Simulation summary

Compound	Symmetry	System	Functional	Remark	Result	lab value
FeBiI(100) surface	Pmn21, #31	thickness t = 3.7 Å	DFT-PBEsol	-	surface formation energy 0.49 J/m2	-
ZnTe(110) surface	-	thickness t = 10.9 Å	DFT-PBE	-	surface formation energy 0.25 J/m2	surface energy = 0.56 J/m² ((110) face, fracture energy, fracture experiments)
β-ZrNBr	-	free-standing 2D crystal, 3-layer-thick film	DFT (LDA)	-	CBM effective mass 0.59 m0	-
Cd4Se3S	P-43m, #215	-	DFT-PBEsol	-	volume 27.3 A^3/atom	-
NiCu4(10-11) surface	R-3m, #166	thickness t = 8.6 Å	DFT-PBEsol	-	average nearest-neighbour interatomic distance 2.439 Å; slab thickness between the outermost nuclei 7.932 Å; shortest interatomic distance 2.404 Å	-
SnGeSeTe	Pm, #6	free-standing 2D crystal, 1 ML	DFT-PBE	-	calculated direct gap E_g,dir 0.773 eV	-
Mg2CdIn2SiO8	Cm, #8	-	SevenNet-0 (machine-learned potential)	-	VRH shear modulus G 42.34 GPa; VRH-averaged elastic modulus E 114.3 GPa; frequency of the highest optical mode at Γ in the computed cell 829.0 1/cm; ν (Hill average) 0.350; aggregate compressional wave velocity V_P 5.938 km/s; v_t (polycrystal) 2.849 km/s	-
TaWSe4	C2/m, #12	-	r²SCAN+D3(BJ)-ATM	doubtful	density of states within about 0.4 eV of the Fermi energy 0.419 states/eV per atom	-
Zr4AsP7	Pm, #6	-	DFT-PBEsol	-	ρ 5.474 g/cm^3; average nearest-neighbour interatomic distance 2.594 Å; length of lattice vector a 6.473 Å; unit-cell parameter b 3.504 Å; unit-cell parameter c 8.783 Å; angle β between the conventional lattice vectors a and c 90.29 degrees	-
3C-SiC	F-43m	-	PBE0@PBE	-	calculated E_g 2.88 eV	band gap = 2.4 eV (cubic 3C zincblende)
NaOH	Pbcm	Li substituting for Na, 1 in 8	DFT-PBEsol	-	length of lattice vector a 3.089 Å; unit-cell parameter b 5.938 Å; unit-cell parameter c 6.127 Å; mean dopant-site bond length (CN = 12) 2.406 Å; relative change in mean atomic volume -1.557 %	-
ZrTiSeS2O3	-	sheet	DFT-PBEsol	doubtful: the cell and its end members may not have kept one structure	alloy formation energy referenced to the corresponding ZrTiSeS5 and ZrTiSeO5 sheets 157.3 meV atom⁻¹	-
WMoSe4	P-6m2	neutral Mo vacancy, under -1.6% of biaxial strain in the (0001) plane, 24-atom cell, from the pure elements	DFT (LDA)	doubtful: it includes the strain energy of another functional's geometry	energy of formation 5.35 eV	-
YNi2B2C	I4/mmm, #139	neutral vacancy on the Y sublattice (VY), supercell size: 30 atoms	DFT-PBE	-	average outward breathing displacement of the defect's nearest neighbours 0.038 Å; largest displacement magnitude among host-lattice atoms 0.082 Å	-
antifluorite K2Te(111) surface	-	thickness t = 4.8 Å	DFT-r2SCAN	-	conduction band minimum below the vacuum level 1.07 eV	-
TiSnS2Se2	P2/m	-	PBE+D3(BJ)	-	volume 21.9 A^3/atom	-
SbSeI	Pnma, #62	-	PBE+D3(BJ)	-	length of lattice vector a 8.617 Å; unit-cell parameter b 4.109 Å; unit-cell parameter c 10.40 Å; ρ 5.910 g/cm^3; average nearest-neighbour interatomic distance 2.816 Å; average distance from Se to its 3 nearest neighbors 2.746 Å	a = 8.708, b = 4.131, c = 10.422 Å (on the paper's own axes), density = 5.88 g/cm³ (298 K, X-ray)
rock-salt TaC	Fm-3m	(110) surface, 11.1 Å film	vdW-DF-cx	-	density of states within about 0.2 eV of the Fermi energy 0.367 states/eV per atom	-
B11 ZrAg	-	Pd on the Ag site (PdAg), 1-in-16 replacement	DFT-r2SCAN	-	length of lattice vector a 3.477 Å; unit-cell parameter c 6.589 Å; mean dopant-site bond length (CN = 14) 3.107 Å; relative change in mean atomic volume -0.455 %	-
Ca3PI3	I4132, #214	Te on the I site (TeI), 1-in-12 replacement	DFT-PBEsol	-	substitutional energy 2.18 eV	-
zinc-blende BeSe	-	Sb on the Se site (SbSe), 1-in-27 replacement	PBE+D3(BJ)	doubtful: the moment doesn't fit the electron count, so bands are partly filled on this k-mesh	net spin magnetization integrated over the cell 0.778 μB; maximum local spin moment 0.096 μB	-
palladosilicide (Pd2Si)	-	(10-10) surface, thickness t = 16.7 Å	DFT (LDA)	-	work function Φ 5.04 eV	Pd2Si (P-62m): work function = 5.1 eV (approximate mid-value of reported values)
LiGaSe2(110) surface	I-42d, #122	thickness t = 6.2 Å	DFT-PBEsol	-	surface formation energy 0.47 J/m2	-
AgMg3	P63/mmc	(0001) surface, 9.7 Å film	DFT-PBEsol	-	surface formation energy 0.80 J/m2	-